Compound, Symmetry, Case, expt., Functional, Result
NbMoSn2S8, "Pmm2, #25", under biaxial strain of +1.5% in the (010) plane, -, PBE+D3(BJ), lattice parameter along the a axis 3.466 Å; b 11.51 Å; unit-cell parameter c 6.264 Å; density ρ 4.536 g/cm³; mean NN distance 2.478 Å; shortest Nb–neighbor distance in the first coordination shell 2.472 Å
Bi2Ni2Al2O9, "Pbam, #55", -, -, PBE+U, lattice parameter along the a axis 7.772 Å; b 8.488 Å; unit-cell parameter c 5.792 Å
InSb, P4/mmm, -, "InSb (zinc blende, F-43m): density = 5.74 g/cm³ (solid at melting point)", r2SCAN meta-GGA, lattice parameter along the a axis 3.075 Å; unit-cell parameter c 6.098 Å; density ρ 6.813 g/cm³; mean NN distance 3.049 Å
GdO, "R3m, #160", -, -, DFT (PBEsol), lattice parameter along the a axis 3.753 Å; unit-cell parameter c 9.218 Å; density ρ 7.677 g/cm³; mean NN distance 2.296 Å
Si5C3Ge2, "Imm2, #44", at 6 GPa, -, DFT-LDA, lattice parameter along the a axis 3.049 Å; b 3.543 Å; unit-cell parameter c 25.16 Å; density ρ 3.931 g/cm³; mean NN distance 1.983 Å; shortest C–neighbor distance in the first coordination shell 1.831 Å
Ti4Ta3VC8, "C2/m, #12", "ε_[001] = -1.2%, uniaxial", -, r2SCAN meta-GGA, lattice parameter along the a axis 10.72 Å; b 6.195 Å; unit-cell parameter c 5.284 Å; density ρ 8.839 g/cm³; mean NN distance 2.161 Å; shortest Ta–neighbor distance in the first coordination shell 2.183 Å
TaMoS2Se2, "P-6m2, #187", under biaxial strain of -1.5% in the (0001) plane, -, PBE+D3(BJ), lattice parameter along the a axis 3.235 Å; unit-cell parameter c 12.40 Å; density ρ 7.371 g/cm³; mean NN distance 2.490 Å; shortest Mo–neighbor distance in the first coordination shell 2.419 Å; maximum first-shell Mo–neighbour separation r_max 2.419 Å
MnGa2SiO6, P-6m2, at 3 GPa, -, DFT (PBEsol), lattice parameter along the a axis 3.138 Å; unit-cell parameter c 11.98 Å; density ρ 5.177 g/cm³; mean NN distance 1.839 Å; shortest Si–neighbor distance in the first coordination shell 1.706 Å; maximum first-shell Si–neighbour separation r_max 1.812 Å
SnSe2, -, free-standing 2D crystal, -, DFT (PBE), lattice parameter along the a axis 3.869 Å; mean NN distance 2.745 Å; thickness d from the bottommost to the topmost atom 3.192 Å; shortest Sn–neighbor distance in the first coordination shell 2.745 Å; maximum first-shell Sn–neighbour separation r_max 2.745 Å
In4Ga2P3As3, "Cm, #8", -, -, DFT (PBEsol), lattice parameter along the a axis 18.07 Å; b 4.128 Å; unit-cell parameter c 8.222 Å; density ρ 5.096 g/cm³; mean NN distance 2.494 Å; angle between the a and c axes of the conventional cell 103.2 °
15R-ZnS, "R3m, #160", "ε_[1-100] = +1%, uniaxial", "unstrained ZnS (15R, R3m): a = 3.82, c = 46.8 Å (hexagonal axes); unstrained ZnS (phase not stated): density = 4.08 g/cm³ (CVD)", DFT (PBE), lattice parameter along the a axis 3.874 Å; unit-cell parameter c 47.13 Å; density ρ 3.990 g/cm³; mean NN distance 2.359 Å; shortest S–neighbor distance in the first coordination shell 2.358 Å; maximum first-shell S–neighbour separation r_max 2.366 Å
YBaCuFeO5, "P4mm, #99", -, "a = 3.893 Å (oxygen-deficient perovskite, tetragonal, neutron powder diffraction)", DFT (PBE), lattice parameter along the a axis 3.894 Å; unit-cell parameter c 7.815 Å; density ρ 5.963 g/cm³; mean NN distance 2.083 Å; shortest Ba–neighbor distance in the first coordination shell 2.790 Å; maximum first-shell Ba–neighbour separation r_max 2.958 Å
MgZnSe2, R-3m, +1% uniaxial strain along [0001], -, DFT (PBE), lattice parameter along the a axis 3.842 Å; unit-cell parameter c 19.03 Å; density ρ 5.073 g/cm³; mean NN distance 2.712 Å; shortest Se–neighbor distance in the first coordination shell 2.696 Å; maximum first-shell Se–neighbour separation r_max 2.757 Å
TiMoRhCo, "Pmmm, #47", at 7.5 GPa, -, DFT (PBE), lattice parameter along the a axis 3.706 Å; b 3.660 Å; unit-cell parameter c 3.971 Å; density ρ 9.425 g/cm³; mean NN distance 2.604 Å; Ti-site bond length averaged over the 12 nearest neighbours 2.673 Å
dyscrasite (Ag3Sb), "Pmm2, #25", -, "a = 3.008, b = 4.828, c = 5.214 Å (diffraction, on the paper's own axes), density = 9.74 g/cm³ (dyscrasite)", r2SCAN meta-GGA, lattice parameter along the a axis 3.234 Å; b 4.709 Å; unit-cell parameter c 5.177 Å; density ρ 9.379 g/cm³; mean NN distance 2.918 Å; shortest Sb–neighbor distance in the first coordination shell 2.953 Å
Ga3AlO6, "Cm, #8", "ε_[001] = +1.5%, uniaxial", -, DFT (PBE), lattice parameter along the a axis 12.22 Å; b 3.041 Å; unit-cell parameter c 5.926 Å; density ρ 5.175 g/cm³; mean NN distance 1.881 Å; shortest O–neighbor distance in the first coordination shell 1.857 Å
Lu8Te, P-62m, -1% uniaxial strain along [11-20], "unstrained Lu8Te (P-62m): a = 9, c = 3.687 Å (diffraction)", r2SCAN meta-GGA, lattice parameter along the a axis 8.942 Å; unit-cell parameter c 3.698 Å; density ρ 9.965 g/cm³; mean NN distance 3.195 Å; shortest Te–neighbor distance in the first coordination shell 3.080 Å; maximum first-shell Te–neighbour separation r_max 3.698 Å
BaNi2PAs, "P4mm, #99", ferromagnetic configuration, -, DFT (PBE), lattice parameter along the a axis 3.954 Å; unit-cell parameter c 6.200 Å; density ρ 6.177 g/cm³; mean NN distance 2.518 Å
GaAlN2, Pmn21, -3% biaxial strain in the (100) plane, -, DFT (PBEsol), lattice parameter along the a axis 3.218 Å; b 5.286 Å; unit-cell parameter c 4.940 Å; density ρ 4.930 g/cm³; mean NN distance 1.878 Å; shortest N–neighbor distance in the first coordination shell 1.858 Å
Sr2MnF6, Cmce, -, -, PBE+U, lattice parameter along the a axis 16.00 Å; b 5.739 Å; unit-cell parameter c 5.737 Å
CoIr2NiSi4, "Pm, #6", under biaxial strain of -1.5% in the (001) plane, -, DFT (PBE), lattice parameter along the a axis 5.226 Å; b 3.274 Å; unit-cell parameter c 6.169 Å; density ρ 9.665 g/cm³; mean NN distance 2.343 Å; shortest Si–neighbor distance in the first coordination shell 2.304 Å
HfNCl, "R-3m, #166", -, "a = 3.577, c = 27.711 Å (single crystal, single-crystal X-ray diffraction)", PBE+D3(BJ), lattice parameter along the a axis 3.564 Å; unit-cell parameter c 27.56 Å; density ρ 7.490 g/cm³; mean NN distance 2.315 Å; shortest Cl–neighbor distance in the first coordination shell 2.734 Å; maximum first-shell Cl–neighbour separation r_max 3.045 Å
NbWS3Se, P3m1, +3% biaxial strain in the (0001) plane, -, rev-vdW-DF2, lattice parameter along the a axis 3.378 Å; unit-cell parameter c 12.24 Å; density ρ 6.201 g/cm³; mean NN distance 2.490 Å; shortest Se–neighbor distance in the first coordination shell 2.572 Å; maximum first-shell Se–neighbour separation r_max 2.572 Å
Mg3Zn5O8, "Cm, #8", "ε_[100] = -0.5%, uniaxial", -, DFT (PBEsol), lattice parameter along the a axis 21.30 Å; b 3.267 Å; unit-cell parameter c 5.640 Å; density ρ 4.628 g/cm³; mean NN distance 1.971 Å; shortest O–neighbor distance in the first coordination shell 1.961 Å